DFT results

With r²SCAN+rVV10, we obtain for the (101) surface of Ba2Cu3BiO6 (P4/mmm) (7.3 Å film) a work function Φ of 3.23 eV.
Calculations on a nanosheet of S4 Sn1 Te1 with HLE16 yield an electron affinity χ of 6.31 eV.
Calculations on Cr1 Ir6 Ti1 (P4/mmm, No. 123) with PBEsol yield a near-Fermi-level density of states (DOS, window half-width ≈ 0.4 eV) of 0.732 states/eV per atom, a spin polarisation in the vicinity of the Fermi level of 21.45 % and a largest on-site spin moment of 0.803 Bohr magnetons.
Calculations on the (100) surface of CoTi2Si2 (P4/mbm) (11.8 Å film) with HSEsol yield a near-Fermi-level density of states (DOS, window half-width ≈ 0.2 eV) of 0.298 states/eV per atom.
With MACE-MPA-0 (machine-learned potential), we obtain for the neutral Sc(In) defect (site 2 of 2) in In3 Sc12 Ti1 (P4/mmm, No. 123) (32-atom supercell, referenced to the pure elements) a formation energy of 1.69 eV.
Calculations on Bi1 Cu1 Sr1 (P6₃/mmc, No. 194) with r²SCAN+D3(BJ)-ATM+SOC yield a ΔHf of -0.61 eV atom⁻¹.
With HSE06, we obtain for tetragonal zirconium dioxide a calculated band-gap energy of 5.74 eV. In experiments on ZrO2 (P42/nmc), the band gap is 5.8 eV (tetragonal).
With HISS, we obtain for Ga7P4Sb3 (Cm) a calculated largest eigenvalue gap in the neighborhood of the Fermi level of 0.332 eV and a calculated gap between the highest occupied and lowest unoccupied levels of 0.332 eV.
Calculations on Rh2 Ti1 (Cmmm, No. 65) with HSE06 yield a calculated band-gap energy of 0.00 eV.
Calculations on ordered Sr₀.₅Ca₁.₅SCl₂ (Pm, No. 6) with r²SCAN+D3(BJ) yield a crystallographic density Dx of 2.589 g/cm^3, an average nearest-neighbor distance ⟨dNN⟩ of 2.765 angstrom, a lattice parameter along the a axis of 7.126 angstrom, a unit cell dimension b of 4.106 angstrom, a c of 9.385 angstrom and a β (conventional cell) of 104.9 deg.
Calculations on the (110) facet of C1 Hf2 Ni1 (Cmcm, No. 63) (film 6.5 angstroms in thickness) with HISS (remark: doubtful: it includes the strain energy of another functional's geometry) yield a surface formation energy of 2.82 J/m^2.
With PBEsol, we obtain for the (11-20) facet of Co4 Ni1 Pd1 (P3m1, No. 156) (film 7.6 angstroms in thickness) a near-Fermi-level density of states (DOS, window half-width ≈ 0.2 eV) of 1.074 states/eV per atom, a spin polarisation in the vicinity of the Fermi level of -73.41 % and a largest on-site spin moment of 1.980 Bohr magnetons.
With TM, we obtain for Ag1 Au3 Sr2 (Fmmm, No. 69) (remark: doubtful: it includes the strain energy of another functional's geometry) a ΔHf of -0.46 eV atom⁻¹.
With PBEsol, we obtain for Ca1 H1 N1 Sr1 (Imma, No. 74) a ΔHf of -0.79 eV atom⁻¹.
With HSE06, we obtain for La2AgSi2 (P4/mbm) a near-Fermi-level density of states (DOS, window half-width ≈ 0.4 eV) of 0.447 states/eV per atom.
Calculations on the (11-20) surface of CoNiSn4 (R-3m) (6.5 Å film) with HSE06 (remark: doubtful: it includes the strain energy of another functional's geometry) yield a surface formation energy of 0.95 J/m^2.
Calculations on the neutral Ru(Zn) defect in Cu3 Ru1 Zn4 (P4/mmm, No. 123) (cell size N_atoms = 32) with AM05 yield a near-Fermi-level density of states (DOS, window half-width ≈ 0.4 eV) of 0.419 states/eV per atom.
Calculations on the (001) surface of V2Pt (Fmmm) (11.7 Å film) with r2SCAN yield an average nearest-neighbor distance ⟨dNN⟩ of 2.653 angstrom, a distance between the top and bottom atomic planes of the slab of 9.830 angstrom and a shortest interatomic distance d_min of 2.653 angstrom.
With HSE06, we obtain for Ba1 La1 O5 Ti2 (P4/mmm, No. 123) a near-Fermi-level density of states (DOS, window half-width ≈ 0.4 eV) of 0.270 states/eV per atom.
With r2SCAN, we obtain for the (001) surface of monoclinic CsSnCl3 (P21/c) (15.3 Å film) an electron affinity χ of 2.88 eV. Measurements on CsSnCl3 (Pm-3m) find an electron affinity of 3.47 eV (film, IPES aligned with DFT DOS).
With HSE06, we obtain for the Ta(Zr) defect (14-fold site) in Fe1 Sb2 Zr6 (P31m, No. 157) (substituted fraction x = 1/18) a near-Fermi-level density of states (DOS, window half-width ≈ 0.4 eV) of 0.615 states/eV per atom.
With PBEsol, we obtain for the (10-10) facet of Hf1 Pd1 Si1 (P-62m, No. 189) (film 13.2 angstroms in thickness) a surface formation energy of 2.17 J/m^2.
Calculations on a nanosheet of Al2 Te5 (C2/m, No. 12) (thickness of 3 layers) with r²SCAN+D3(BJ) yield an energy of cleavage of 0.30 J/m^2.
Calculations on the Pt(Cu) defect in Cu2 In1 Pd1 (P4/mmm, No. 123) (substituted fraction x = 1/16) with PBEsol yield a near-Fermi-level density of states (DOS, window half-width ≈ 0.4 eV) of 0.355 states/eV per atom.